Calculated properties

Formula & Space group & Case & Functional & Remark & Heat of formation [eV atom⁻¹] & observed \\
\hline
Co2AlO4 & Fd-3m & - & DFT-r2SCAN & - & -1.91 & - \\
tetragonal strontium hafnium titanium oxide Sr3HfTi2O9 & P4/mmm & - & LAK & doubtful: it includes the strain energy of another functional's geometry & -3.58 & - \\
hexagonal LaMnNi4Sn intermetallic & P6_3/mmc & - & DFT-PBE & - & -0.24 & - \\
rhombohedral scandium indium nitride Sc4In3N7 & R-3m & R-3m ordering, 29% unlike pairs & DFT-PBE & - & -0.94 & - \\
tetragonal ruthenium nitride Ru2N & P4_2/mnm & - & DFT-r2SCAN & - & 0.38 & - \\
inverse trirutile Mn2TeO6 & P4_2/mnm & - & PBE+U & - & -1.78 & - \\
trigonal TaHf2S4Se2 & P-3m1 & - & PBE+D3(BJ) & - & -1.36 & - \\
orthorhombic potassium lithium tantalum oxide KLiTa2O6 & Pmm2 & - & MACE-MPA-0 (machine-learned potential) & - & -2.81 & - \\
wurtzite aluminium nitride & - & - & PET-OMat-S+D3(BJ) (machine-learned potential) & - & -1.56 & formation enthalpy -318 kJ/mol (hexagonal, 298 K) \\
ordered GeS0.5Se1.5 & - & 2D slab & DFT-r2SCAN & doubtful: it includes the strain energy of another functional's geometry & -0.17 & - \\
monoclinic ordered Sn0.25Si0.75C & Cm & - & DFT-PBEsol & - & 0.69 & - \\
monoclinic lithium bismuth indium telluride LiBi8InTe14 & P2/m & - & PET-OMat-S+D3(BJ) (machine-learned potential) & - & -0.28 & - \\
monoclinic W2Mo2S3Te5 & Pm & - & DFT (LDA) & doubtful: it includes the strain energy of another functional's geometry & -0.47 & - \\
cubic trizinc diphosphide & Pn-3m & - & DFT-PBEsol & - & 0.01 & Zn3P2 (tetragonal, P42/nmc): formation enthalpy -159 kJ/mol (298 K) \\
MnP-type platinum monosilicide & - & - & r2SCAN+rVV10 & - & -0.70 & formation enthalpy -120 kJ/mol, or -0.62 eV/atom (298.15 K) \\
L11 NiCu & - & - & DFT-PBE & doubtful: it includes the strain energy of another functional's geometry & 0.03 & - \\
monoclinic chromium hafnium vanadium carbide Cr4HfVC4 & C2/m & - & DFT-r2SCAN & doubtful: it includes the strain energy of another functional's geometry & -0.20 & - \\
orthorhombic HfTaGa4 intermetallic & Pmmm & - & DFT-PBE & - & -0.13 & - \\
monoclinic InSb3SeTe5 & Cm & - & DFT (LDA) & - & -0.10 & - \\
trigonal AuInSn2 intermetallic & P-3m1 & - & DFT (LDA) & - & -0.10 & - \\
In4PNSb2 & Pmm2 & - & PET-OMat-S (machine-learned potential) & - & 0.08 & - \\
rhombohedral GeSiCSn & R3m & - & SCAN & doubtful: it includes the strain energy of another functional's geometry & 0.26 & - \\
tetragonal calcium zinc molybdenum oxide Ca2ZnMoO6 & I4/m & - & DFT (LDA) & doubtful: it includes the strain energy of another functional's geometry & -2.68 & - \\
monoclinic GeSn2N4 & P2_1/m & - & DFT-PBEsol & - & 0.21 & - \\